Simulation summary

Task: estimate the BEEF-vdW result for Ti4Ga3Hg (I4/mmm).
Answer: density of states within about 0.2 eV of the Fermi energy 0.814 states/eV per atom

Q: What does r2SCAN give for Sc3AlN4 (C2/m) (-0.75% biaxial strain parallel to (001))?
A: The average volume per atom is 10.6 Å3/atom.

Q: What does PET-OMat-S (machine-learned potential) give for TiNbMoGe (P4mm) (remark: without LO-TO splitting)?
A: The highest phonon wavenumber at q = 0 (without LO–TO splitting) is 264 cm-1.

Q: What does PBEsol give for Sn2Si2CGe3 (Amm2) (-3% [001] uniaxial strain) (remark: without LO-TO splitting)?
A: The highest phonon wavenumber at q = 0 (without LO–TO splitting) is 519 cm-1.

Task: estimate the HSE06+D3(BJ) result for TaMoS3Te (P3m1) (+1% biaxial strain parallel to (0001)).
Answer: density of states within about 0.2 eV of the Fermi energy 0.172 states/eV per atom, spin polarization near the Fermi level -66.36 %, largest atomic spin magnetic moment 0.378 μB, E_strain 2.614 meV atom⁻¹ and ⟨σ∥⟩ (tension positive) 2.378 GPa

Q: What does PBEsol give for Ga5P3Sb2 (R3m) (+2% biaxial strain parallel to (11-20))?
A: The average volume per atom is 24.0 Å3/atom.

Task: estimate the PBEsol+SOC result for MoAg8 (I4/mmm).
Answer: density of states within about 0.2 eV of the Fermi energy 0.513 states/eV per atom, largest atomic spin magnetic moment 2.543 μB and magnitude of the largest atomic orbital magnetic moment 0.044 μB

Task: estimate the HSE03 result for ZnPd2Cu (Fm-3m) (+0.8% biaxial strain parallel to (110)) (remark: without LO-TO splitting).
Answer: highest phonon wavenumber at q = 0 (without LO–TO splitting) 206 cm-1

Q: What does optB86b-vdW give for TiSi2-type titanium digermanide (+1% biaxial strain parallel to (001))?
A: The calculated energy band gap is 0.00 eV.
Experimentally, unstrained TiGe2 (Fddd) has a band gap of 0 eV (metallic, no gap).

Task: estimate the PBEsol result for Pb3Zn2S2Se3 (R3m) (remark: doubtful: this method may have relaxed the cell to another structure than the given one; without LO-TO splitting).
Answer: highest phonon wavenumber at q = 0 (without LO–TO splitting) 236 cm-1

Q: What does optB88-vdW give for N (nitrogen) (C2221) (2 GPa) (remark: without LO-TO splitting)?
A: The highest phonon wavenumber at q = 0 (without LO–TO splitting) is 2433 cm-1.
Experiment gives N2 (Pa-3) at ambient pressure a highest zone-centre phonon of 2328 cm⁻¹ (Raman).

Task: estimate the PET-OMat-S (machine-learned potential) result for wurtzite zinc(II) oxide (P63mc) ([0001]–[1-100] shear strain: +2.25%).
Answer: E_strain 0.839 meV atom⁻¹ and shear stress component 0.936 GPa